First-principles data

Compound & Space group & System & Method & Remark & Volume [Å³ per atom] & expt. \\
\hline
Pd6Te5S & R32 & - & PBEsol & - & 20.2 & - \\
Hg$_{2}$OS & I-42d, no. 122 & - & r2SCAN & - & 21.6 & - \\
A-type Y2O3 & P-3m1 & - & PBEsol & - & 13.3 & Y2O3 (Ia-3): volume = 14.87 Å³/atom (diffraction) \\
Sc$_{2}$NiGaO$_{6}$ & R3, no. 146 & - & CHGNet 0.3.0 (machine-learned potential) & - & 10.9 & - \\
CS2 & Cmce & - & rVV10 & - & 24.8 & - \\
BeAg2SiTe3S & P1 & - & PET-OMat-S (machine-learned potential) & - & 26.1 & - \\
Mn$_{2}$Ge & P6$_{3}$/mmc, no. 194 & - & PET-OMat-S (machine-learned potential) & - & 13.0 & - \\
α-Ti$_{2}$O$_{3}$ & - & +3% uniaxial strain along [1-100] & GFN1-xTB (tight binding) & - & 9.5 & unstrained Ti2O3 (R-3c): volume = 10.53 Å³/atom (diffraction) \\
Ir$_{3}$Te$_{4}$ & R-3m, no. 166 & - & PBEsol & - & 22.8 & - \\
TiSnPtS$_{6}$ & R3, no. 146 & -1% biaxial strain in the (0001) plane & r²SCAN+D3(BJ) & - & 20.5 & - \\
CsCl-type RhIn & Pm-3m & - & OFR2 & - & 16.3 & volume = 16.32 Å³/atom (diffraction) \\
LaCu7O12 & Im-3 & - & PBEsol & - & 9.7 & - \\
Ag3Cu4 & I4/mmm & -1% biaxial strain in the (001) plane & r2SCAN & - & 14.0 & - \\
Mn$_{2}$Fe$_{3}$Pt$_{2}$Ni & Pmm2, no. 25 & at 6 GPa & HSE06 & not the ground state; doubtful: it relaxed to a cell whose proportions differ from the given one's by over 8% & 13.6 & - \\
C$_{6}$H$_{6}$In$_{2}$F$_{2}$O$_{4}$ & P-1, no. 2 & - & r²SCAN+D3(BJ) & - & 10.7 & - \\
MoIrSi & Pnma & - & PBEsol & - & 14.0 & - \\
LaTlSe2 & R-3m & - & r2SCAN & - & 32.4 & - \\
K₂HfRuO₆ & Fm3̄m & - & r2SCAN & - & 12.6 & - \\
Cd$_{4}$MgO$_{5}$ & I4/m, no. 87 & - & MACE-MPA-0 (machine-learned potential) & - & 12.9 & - \\
YPt$_{2}$Sb & P6$_{3}$/mmc, no. 194 & - & PET-OMat-S (machine-learned potential) & - & 20.6 & - \\
Ba$_{2}$Ti$_{13}$O$_{22}$ & Cmce, no. 64 & - & PET-OMat-S (machine-learned potential) & - & 11.3 & volume = 11.20 Å³/atom (diffraction) \\
ZrMn$_{2}$Zn$_{3}$ & P4/mmm, no. 123 & -3% biaxial strain in the (001) plane & r2SCAN & - & 15.4 & - \\
Sn₂SeSO₁₀ & #5 & 1.5 GPa & SevenNet-0+D3(BJ) (machine-learned potential) & - & 13.6 & - \\
C$_{5}$H$_{12}$N$_{2}$S & P2$_{1}$/c, no. 14 & at 0.5 GPa & r²SCAN+D3(BJ) & - & 8.4 & C5H12N2S (P21/c) at ambient pressure: volume = 9.82 Å³/atom (293 K, diffraction) \\